First-principles data

Task: estimate the HSE06 result for Nb6RuAlC4 (space group #187).
Answer: theoretical bandgap energy 0.00 eV

Q: What does GW (G0W0 from r2SCAN) give for Al4NP2As (space group P-4m2)?
A: The theoretical bandgap energy is 1.91 eV.

Q: What does HSE06 give for La2Ag2Al (space group Immm)?
A: The theoretical bandgap energy is 0.00 eV.

Q: What does HSE06 give for Zr2TiCu (space group #123) (biaxial ε∥ = +3%, (100) plane)?
A: The theoretical bandgap energy is 0.00 eV.

Q: What does SG4 give for W3Ta4Mo5 (space group #44)?
A: The theoretical bandgap energy is 0.00 eV.

Task: estimate the vdW-DF3-opt1 result for Au2CdSnS3Se (space group #8) (keeping the Ag2CdSnS3Se lattice) (remark: doubtful: the gap is so narrow that the bands may be crossed or inverted).
Answer: theoretical bandgap energy 0.02 eV

Q: What does HISS give for ZnSiO3 (space group #2)?
A: The theoretical bandgap energy is 6.17 eV.

Task: estimate the HSE06+D3(BJ) result for 3R-NbS2 (biaxial ε∥ = -1%, (0001) plane).
Answer: theoretical bandgap energy 0.00 eV
In the lab, unstrained NbS2 (P63/mmc) shows a band gap of 0 eV (a metal, no gap).